formula & space group & system & measured & functional & calculated E_gap [eV] \\
\hline
Mg8 S1 Se1 Te6 & No. 6 & uniaxial strain ∥ [010]: +2% & - & HSE06 hybrid DFT & 3.25 \\
rocksalt SrO & - & - & band gap 5.7 eV & r2SCAN+SOC & 3.78 \\